{"compound": "NiAlP", "space_group": "F-43m", "system": "(110) face, d_slab = 3.8 Å", "method": "GGA-PBEsol", "surface energy per unit area [J/m2]": 1.3}
{"compound": "MgScGa", "space_group": "Pnma", "system": "(010) surface, 8.7 Å film", "method": "r2SCAN meta-GGA", "surface energy per unit area [J/m2]": 1.4}
{"compound": "Sc3RhGaAl2Sn2", "system": "slab cut parallel to the (010) plane, thickness ≈ 12 Å, indexed as {10-10} in the underlying hexagonal cell, Mg substituted for the outermost Sc", "method": "r2SCAN meta-GGA", "D(E) averaged from about 0.2 eV below to about 0.2 eV above EF [states/eV per atom]": 0.407}
{"compound": "Nb2AlC MAX phase", "space_group": "P63/mmc", "system": "Ca substituting for Nb, 6.25% Ca", "method": "r2SCAN+SOC", "D(E) averaged from about 0.4 eV below to about 0.4 eV above EF [states/eV per atom]": 0.340}
{"compound": "V3Mo2Sn", "space_group": "Cmmm", "method": "mBEEF", "calculated energy gap [eV]": 0.0}
{"compound": "BaGa", "space_group": "P63/mmc", "system": "(11-20) surface, 11.2 Å film", "method": "r2SCAN meta-GGA", "surface energy per unit area [J/m2]": 0.6}
{"compound": "BaSrAu4", "space_group": "P6/mmm", "system": "(11-20) face, d_slab = 9.5 Å", "method": "HSE06 hybrid DFT", "remark": "doubtful", "workfunction [eV]": 3.2}
{"compound": "Ti2Pt9In", "space_group": "P4/mmm", "system": "neutral vacant platinum site (site 4 of 4), 24 atoms/cell", "method": "rSCAN", "D(E) averaged from about 0.4 eV below to about 0.4 eV above EF [states/eV per atom]": 0.416}
{"compound": "cesium selenide (Cs2Se)", "system": "slab cut parallel to the (010) plane, ~10 Å thick, outermost Cs replaced by Rb", "method": "MS-B86bl", "ionization potential (IP) [eV]": 2.6}
{"compound": "Hf3ZrS6Se2", "space_group": "P3m1", "system": "neutral S vacancy (site 3 of 6), 48-atom cell", "method": "r2SCAN+D3(BJ)", "remark": "doubtful: the moment doesn't fit the electron count, so bands are partly filled on this k-mesh", "calculated widest band gap in the vicinity of the Fermi level [eV]": 0.276, "calculated HOMO-LUMO gap [eV]": 0.000}
{"compound": "Pd4Sn", "space_group": "Fdd2", "system": "(100) surface, 9.6 Å film", "method": "GGA-PBEsol", "remark": "doubtful: the cells may differ in a second way, such as a distortion that only some of them made, so their differences needn't come from the stated change", "D(E) averaged from about 0.2 eV below to about 0.2 eV above EF [states/eV per atom]": 0.572}
{"compound": "SrTiO3", "space_group": "R-3", "system": "(10-11) surface, 17.8 Å film", "method": "GGA-PBEsol", "calculated Eg^dir [eV]": 3.558, "measured": "bulk SrTiO3 (cubic perovskite, Pm-3m): smallest direct gap = 3.77 eV (single crystal, 300 K, spectroscopic ellipsometry)"}
{"compound": "TiMoSe4", "space_group": "Cm", "system": "neutral Se-on-Mo antisite, 36-atom cell", "method": "r2SCAN meta-GGA", "D(E) averaged from about 0.4 eV below to about 0.4 eV above EF [states/eV per atom]": 0.412}
{"compound": "GaAl2PSb2", "space_group": "P3m1", "system": "phosphorus-site sulfur (next to 3 Al and 1 Ga), sublattice concentration 1/6", "method": "r2SCAN meta-GGA", "unit-cell edge length a [Å]": 4.208, "c lattice constant [Å]": 20.50, "average nearest-neighbor distance at the 4-coordinate dopant site [Å]": 2.562, "relative change in mean atomic volume [%]": 0.375}
{"compound": "Ba5BiAs2", "space_group": "I4/mcm", "system": "neutral vacant barium site (4-fold site), 32 atoms per supercell, pure elements as reference", "method": "r2SCAN meta-GGA", "defect formation enthalpy ΔHf [eV]": 0.8}
{"compound": "BaV2P2", "space_group": "I4/mmm", "method": "r2SCAN meta-GGA", "D(E) averaged from about 0.4 eV below to about 0.4 eV above EF [states/eV per atom]": 0.644}